DFT-HSE06 gives CdGaSbSe in R3m (on the lattice of CdGaAsSe) a computed direct gap E_g,dir of 1.212 eV. LAK gives Bi2OS2 in P4/nmm, #129 (+1% biaxial strain in the (001) plane) a computed direct gap E_g,dir of 1.402 eV. Experimentally, Bi2OS2 (P4/nmm) has an optical gap of 0.99 eV (from a Tauc plot that assumes a direct transition, at an unstated temperature, by diffuse reflectance, on a powder). AM05 predicts that ordered Mg0.5Zn0.5O in C2/m, #12 (at 10 GPa) has a computed direct gap E_g,dir of 2.642 eV. Experiment gives Mg0.5Zn0.5O (alloy, P63mc) a band gap of 4.5 eV (film). DFT-PBEsol predicts that YNaO2 in P6_3/mmc, #194 (+1% uniaxial strain along [11-20]) has a computed direct gap E_g,dir of 4.013 eV. mTASK gives Zr2N2S in P-3m1 (-2.4% uniaxial strain along [0001], other dimensions held) a computed direct gap E_g,dir of 2.447 eV. DFT-r2SCAN predicts that BiYO4 in I4_1/amd, #141 has a computed direct gap E_g,dir of 1.470 eV. DFT-HSE06 predicts that SrTiO3 in R-3 (+1.5% biaxial strain in the (10-10) plane) has a computed direct gap E_g,dir of 5.351 eV. Experimentally, unstrained SrTiO3 (cubic perovskite, Pm-3m) has a smallest direct gap of 3.75 eV (Γ-Γ). DFT-HSE06 gives wurtzite GaN in P6_3mc, #186 (+2.4% uniaxial strain along [1-100]) a computed direct gap E_g,dir of 3.038 eV. Experimentally, unstrained GaN (2H, P63mc) has a band gap of 3.39 eV (direct). evGW0@r2SCAN predicts that ordered Ga0.5Al0.5P0.25As0.75 in Amm2, #38 has a computed direct gap E_g,dir of 2.074 eV. DFT-HSE06 gives ordered Cd0.5Hg0.5S0.5Te0.5 in Cm, #8 (+1.2% shear strain between [010] and [001]) a computed direct gap E_g,dir of 0.637 eV, an E_strained − E_unstrained of 0.244 meV atom⁻¹ and a shear stress of 0.216 GPa. DFT-HSE06 predicts that hexagonal ZnSe (+0.5% uniaxial strain along [11-20]) has a computed direct gap E_g,dir of 2.445 eV. In experiments on unstrained ZnSe (wurtzite, P63mc), the band gap is 2.8 eV (300 K, direct). RS-DDH gives SnSSe in Pmn21 a computed direct gap E_g,dir of 1.683 eV. DD-RSH-CAM gives TaLuSe4 in P2/c, #13 (-3% uniaxial strain along [010]) a computed direct gap E_g,dir of 1.275 eV. r2SCAN+D3(BJ) predicts that Ga3AlSb4 in P3m1 has a computed direct gap E_g,dir of 0.553 eV. DFT-HSE06 gives CsI in Fm-3m, #225 a computed direct gap E_g,dir of 4.815 eV. Experiment gives CsI (Pm-3m) a band gap of 6.2 eV. DFT-r2SCAN gives NbSc2LiO6 in R3, #146 a computed direct gap E_g,dir of 4.364 eV. DFT-PBEsol predicts that B3N2P in I-4m2, #119 (at 3 GPa) has a computed direct gap E_g,dir of 1.446 eV. DSH predicts that TiGeO4 in Cmmm, #65 (+0.75% uniaxial strain along [001]) has a computed direct gap E_g,dir of 3.703 eV. DFT-r2SCAN gives ZrRuFeSn in F-43m (+1.6% uniaxial strain along [110]) a computed direct gap E_g,dir of 0.208 eV. DFT (LDA) predicts that Sn2Pt3Ti3Si in P3m1, #156 has a computed direct gap E_g,dir of 1.166 eV. DFT-HSE06 predicts that B2NP in P3m1, #156 (+3% biaxial strain in the (11-20) plane, other dimensions held) has a computed direct gap E_g,dir of 1.455 eV. r2SCAN+D4 predicts that Sr3As2 in P-3m1 (on the lattice of Sr3P2) has a computed direct gap E_g,dir of 1.350 eV. RS-DDH gives AlP in P42/mnm a computed direct gap E_g,dir of 2.594 eV. Experiment gives AlP (F-43m) a smallest direct gap of 3.6 eV (298 K, at zone centre). DD-r2SCANH gives ZnGeS3 in R-3, #148 a computed direct gap E_g,dir of 2.328 eV.